NaPb$_2$BiS$_4$ (P2/m, No. 10) / r²SCAN+rVV10 / computed E$_g$^dir: 0.39 eV
Al$_8$SnO$_{14}$ (C2/m, No. 12) / r2SCAN meta-GGA / shear modulus μ: 84 GPa / Young's modulus of elasticity: 208 GPa
Tm$_2$Ru$_2$Sn (Fdd2, No. 43) / r2SCAN meta-GGA (remark: 4f moments left out; the magnetic order is undecided) / net spin moment: 0.10 μ_B/atom
TaS$_2$ (P-62c, No. 190) / r²SCAN+rVV10 / atomic volume: 20.4 Å³ per atom; vs experiment: TaS2 (Fmm2): volume 35.06 Å³/atom (diffraction)